First-principles data

When NaO8ReSrW [I-4] is calculated with a hybrid's calculation of manganese's light (HSE06 ΔSCF on r²SCAN+U's structure, scaled to measurement), the Mn²⁺ photoluminescence (PL) energy is 2.48 eV.